crystal	space group	case	expt.	functional	mean atomic volume [Å³ per atom]
AuGeSe3	No. 14	-	-	r²SCAN+rVV10	27
niobium aluminum carbide Nb4Al8C17	No. 147	treated as non-magnetic	-	r²SCAN+rVV10	11
Cu2ZnMn3O8	P4332	-	-	HSE06+D3	10
Ti2BC	No. 164	-	-	r2SCAN	11
LaSmSiO5	No. 15	-	-	r2SCAN	15
La4CoFeTi2Ge2N6	No. 115	-	-	PBEsol	15
GeSbBr8	P-1	-	-	r²SCAN+rVV10	33
Rh4O3	Pmmm	-	-	r2SCAN	12
tin germanide Sn6Ge	No. 15	-	-	r2SCAN	33
molybdenum cobalt arsenide Mo2CoAs3	No. 62	-	-	r²SCAN+rVV10	15
potassium cobalt oxide KCo4O8	No. 87	-	-	r2SCAN	10
lanthanum iridium germanide La2IrGe2	No. 141	-	-	r2SCAN	25
Zr3TiMnRuO	No. 216	-	-	r2SCAN	16
KNaBaSrIr6Ge6	No. 25	-	-	r2SCAN	21
SnVO3F	No. 31	-	-	r²SCAN+rVV10	11
intermetallic Ta10Au	No. 139	-	-	r2SCAN	18
CuGaP	F-43m	-	-	r²SCAN+rVV10	16
aluminum vanadium oxide Al2VO4	No. 59	-	-	HSE06	10
ruthenium carbide Ru7C	No. 166	treated as non-magnetic	-	r2SCAN	13
yttrium copper arsenide YCu3As2	No. 59	treated as non-magnetic	-	r2SCAN	16
Ni2SiO5	No. 2	-	-	r²SCAN+U	10
Zn3Ta2O8	C2/c	-	volume 12.26 Å³/atom (diffraction)	r2SCAN	12
BaGeO2	No. 2	-	-	r2SCAN	19
LiVO2	I41/amd	-	-	r²SCAN+U	9